## Fe2Al3Si (Fd-3m)
r2SCAN meta-GGA results
largest atomic moment: 1.27 μB
magnetisation: 0.00 T
size of the spin polarisation at Fermi level: 0.00 %
lead of parallel spins over the best other order: -39 meV per magnetic atom

## Ge3SiTe4 (R3m)
r²SCAN+rVV10 results
density: 5.88 g/cm³
energy above competing phases: 106 meV/atom
cohesive energy: 3.34 eV/atom

## cubic SnV3 (210) (Pm-3n, No. 223)
r2SCAN meta-GGA results
work function: 4.26 eV

## tetragonal GeSc5Te4 (I4/m, No. 87)
r2SCAN meta-GGA results
energy of formation: -1.27 eV/atom

## monoclinic HfTe3 (P21/m, No. 11)
rev-vdW-DF2 results
volume: 28.8 Å³/atom

## cubic As6Rh7Sc4 (Im-3m, No. 229)
anisotropic Eliashberg theory in r²SCAN results
superconducting temperature by anisotropic Eliashberg theory in r2SCAN: 0.8 K

## orthorhombic Ag2In2S5Zn (C2221, No. 20), temperature: 300
r2SCAN meta-GGA results
lattice thermal conductivity in its best direction at 300 K by the Boltzmann equation in r2SCAN: 1.10 W/(m K)
mean lattice thermal conductivity with one isotope of each element at 300 K by the Boltzmann equation in r2SCAN: 1.03 W/(m K)
share of the heat-carrying phonons' scattering that is by four-phonon collisions at 300 K by the Boltzmann equation in r2SCAN: 31.0 %
free path beyond which half of the heat is carried at 300 K by the Boltzmann equation in r2SCAN: 33.0 nm
lattice thermal conductivity along a at 300 K by the Boltzmann equation in r2SCAN: 1.05 W/(m K)
lattice thermal conductivity along b at 300 K by the Boltzmann equation in r2SCAN: 0.93 W/(m K)

## cubic CaF2 (Fm-3m, No. 225)
r²SCAN+rVV10 results
shear modulus: 45 GPa
Young's modulus: 117 GPa
expt.: shear modulus = 40.9 GPa (polycrystal), Young's modulus = 110 GPa

## tetragonal Mg8Sc (I4/mmm, No. 139)
phonons alone in r²SCAN, at 300 K results
mean free path of electrons at 300 K in r2SCAN, with any correction for spin-orbit coupling: 14.7 nm
phonon-limited resistivity at 300 K in r2SCAN, with any correction for spin-orbit coupling: 11.28 μΩ cm

## rhombohedral Sb2Se2Te (R-3m, No. 166)
HSE06 with spin-orbit coupling results
calculated band gap: 0.51 eV

## trigonal InSiTe3 (P-31m, No. 162)
AMSET without the carriers' screening of phonons (r²SCAN's bands fitted to HSE06's, with spin-orbit coupling) results
mobility of electrons at 600 K by AMSET: 43 cm²/(V s)
Seebeck coefficient with 10¹⁹ electrons per cm³ at 600 K by AMSET: -370 μV/K
mobility of electrons at 600 K by AMSET along the second-best axis: 41 cm²/(V s)
rate at which polar phonons scatter electrons in the pure crystal at 600 K: 97.5 per ps
share of polar phonons in the pure crystal's scattering of electrons at 600 K: 96 %
conductivity with 10¹⁹ electrons per cm³ at 600 K by AMSET: 63 S/cm

## ZnZrN2 (Pna21), (100) surface
r2SCAN meta-GGA results
surface energy: 1.60 J/m2

## triclinic Cu3Te12Y7 (P1, No. 1)
r²SCAN+rVV10 results
density: 5.77 g/cm³
energy above competing phases: 15 meV/atom
cohesive energy: 4.65 eV/atom

## olivine-type Mg2S4Si (Pnma, No. 62)
derived from AMSET without the carriers' screening of phonons (r²SCAN's bands fitted to HSE06's, with spin-orbit coupling), and from the phonons' Boltzmann equation (r²SCAN) results
peak figure of merit with electrons at 600 K for the lattice scaled from 300 K: 0.070

## orthorhombic BiCsHg3 (Cmcm, No. 63)
Meep, on r²SCAN+rVV10 results
contrast of the mask's dense lines: 95.1 %
mask's difference in best focus between two pitches: 16.8 nm

## orthorhombic Al6Cu6Th (Immm, No. 71)
r²SCAN, from the optical spectrum results
plasma energy of the free electrons: 5.30 eV

## orthorhombic Gd3Pt (010) (Pnma, No. 62)
r2SCAN meta-GGA results
surface energy: 0.94 J/m2

## tetragonal BNi2 (I4/mcm, No. 140)
r2SCAN meta-GGA results
density: 8.32 g/cm³
energy above competing phases: -20 meV/atom
cohesive energy: 5.45 eV/atom
states at Fermi level: 0.57 per eV per atom
expt.: density = 7.9 g/cm³ (CuAl2 type)

## TmAgW2O8 (I-4), temperature: 300
HSE06 hybrid DFT results
lattice thermal conductivity along c at 300 K by the Boltzmann equation in HSE06: 1.50 W/(m K)

## orthorhombic O7SbY3 (Cmcm, No. 63)
HSE06 hybrid DFT results
energy of formation: -3.08 eV/atom

## monoclinic Nb2NiO6 (C2/c, No. 15)
r²SCAN+U results
shear modulus: 27 GPa
Young's modulus: 67 GPa

## rhombohedral La2PSe (R-3m, No. 166)
r2SCAN meta-GGA results
volume: 28.2 Å³/atom

## hexagonal CuSe7SnY3 (P63, No. 173), temperature: 900, bands: hse06, doping: 19
Boltzmann transport at a constant relaxation time (r²SCAN's bands fitted to HSE06's, with spin-orbit coupling) results
Seebeck coefficient with 10¹⁹ holes per cm³ at 900 K from the bands alone: 461 μV/K
conductivity mass with 10¹⁹ holes per cm³ at 900 K: 1.53 mₑ
complexity factor with 10¹⁹ holes per cm³ at 900 K: 0.7
peak power factor with holes at 900 K for 10 fs: 15.9 μW/(cm K²)
peak power factor with holes at 900 K for 10 fs along the best axis: 19.8 μW/(cm K²)
ratio of the best axis's peak power factor with holes at 900 K to the worst axis's at that doping: 2.0

## tetragonal GeHg2P4Si (I-4, No. 82), temperature: 300, mass of: Hg, mass: 60.7
Boltzmann equation in r²SCAN, with Hg's mass set to 60.7 results
share of the lattice thermal conductivity that is tunnelling between modes at 300 K by the Boltzmann equation in r2SCAN, with one element's mass changed: 1.95 %
share of the heat-carrying phonons' scattering that is by four-phonon collisions at 300 K by the Boltzmann equation in r2SCAN, with one element's mass changed: 17.7 %
free path beyond which half of the heat is carried at 300 K by the Boltzmann equation in r2SCAN, with one element's mass changed: 170.7 nm
lattice thermal conductivity along a at 300 K by the Boltzmann equation in r2SCAN, with one element's mass changed: 5.59 W/(m K)
lattice thermal conductivity along b at 300 K by the Boltzmann equation in r2SCAN, with one element's mass changed: 5.59 W/(m K)
lattice thermal conductivity along c at 300 K by the Boltzmann equation in r2SCAN, with one element's mass changed: 5.23 W/(m K)

## Sr3AgZn (P21/m)
DFT (PBEsol) results
bulk modulus: 23 GPa

## L12 MnPd3
Meep, on r²SCAN results
wire-grid extinction ratio at 365 nm: 27.9 dB
wire-grid transmittance at 365 nm: 67 %

## tetragonal Mo4Ta (I4/m, No. 87)
r2SCAN meta-GGA results
net moment: 0.00 μB/atom

## orthorhombic MgS3Zn2 (Cmc21, No. 36)
an independent-particle absorption spectrum (r²SCAN, shifted to HSE06's gap) results
calculated height of the onset of absorption above the band gap: 0.03 eV
birefringence at 589 nm: 0.019
refractive index at 589 nm: 2.24

## tetragonal BeCdP4Si2 (I-4, No. 82), carriers: holes, per-atom: 0.1
r2SCAN meta-GGA results
superconducting temperature with 0.1 holes per atom in r2SCAN: 8.1 K
superconducting temperature by anisotropic theory with 0.1 holes per atom in r2SCAN: 8.7 K
electron-phonon coupling λ with 0.1 holes per atom in r2SCAN: 0.73
logarithmic mean energy of the phonons that couple with 0.1 holes per atom in r2SCAN: 19.9 meV

## monoclinic BeCuGaSe3 (Cm, No. 8)
phonons at Γ and the response to a field (r²SCAN+rVV10) results
static permittivity, as AMSET was given it: 9.9
polar phonon's effective energy: 37 meV

## monoclinic AsMg2P3Sn2 (C2, No. 5)
Boltzmann equation in r²SCAN+rVV10 results
share of the lattice thermal conductivity that is tunnelling between modes at 300 K by the Boltzmann equation in r2SCAN: 0.51 %
ratio of the best direction's lattice thermal conductivity to the worst's at 300 K by the Boltzmann equation in r2SCAN: 1.26
lattice thermal conductivity in its worst direction at 300 K by the Boltzmann equation in r2SCAN: 12.76 W/(m K)
mean width of the phonons, as a share of their frequency, at 300 K by the Boltzmann equation in r2SCAN: 0.81 %
mean lattice thermal conductivity in r2SCAN with dispersion forces at 300 K: 14.25 W/(m K)

## tetragonal MnRhZn6 (113) (P4/mmm, No. 123)
r2SCAN meta-GGA results
work function: 4.42 eV